HSEsol run on Po2Bi2S (space group R-3m, no. 166) finished: theoretical minimum vertical band gap = 0.172 eV
HISS+SOC run on TiGa2F8 (space group C2/m, no. 12), (010) slab, film thickness 3.4 Å finished: theoretical minimum vertical band gap = 4.808 eV
DFT-HSE06 run on MgHgSe2 (space group Cm, no. 8), (010) slab, film thickness 4.3 Å finished: theoretical minimum vertical band gap = 2.810 eV
DFT-r2SCAN run on MgAg2SiTe4 (space group I-42m, no. 121), (100) slab, film thickness 9.4 Å (remark: doubtful: the cells may differ in a second way, such as a distortion that only some of them made, so their differences needn't come from the stated change) finished: theoretical minimum vertical band gap = 0.890 eV
DFT-r2SCAN run on Cs2CaI4 (space group I4/mmm, no. 139) finished: theoretical minimum vertical band gap = 4.346 eV
DFT-HSE06 run on 14H-lead diiodide, two-dimensional (2D) nanosheet, N = 3 layers finished: theoretical minimum vertical band gap = 3.097 eV; vs measured: PbI2 (R-3m): band gap = 2.98 eV (film, 1 layer, scanning tunnelling spectroscopy)
DFT-HSE06 run on InGaAs2 (space group Pmc21, no. 26), (010) slab, film thickness 21.6 Å finished: theoretical minimum vertical band gap = 0.964 eV; vs measured: Ga0.5In0.5As (alloy, F-43m): band gap = 0.72 eV (polycrystal, 300 K, direct, n = 5e16 to 2.5e18 cm-3, photoconductivity)
rev-vdW-DF2 run on BiSF (space group P3m1, no. 156) finished: theoretical minimum vertical band gap = 1.550 eV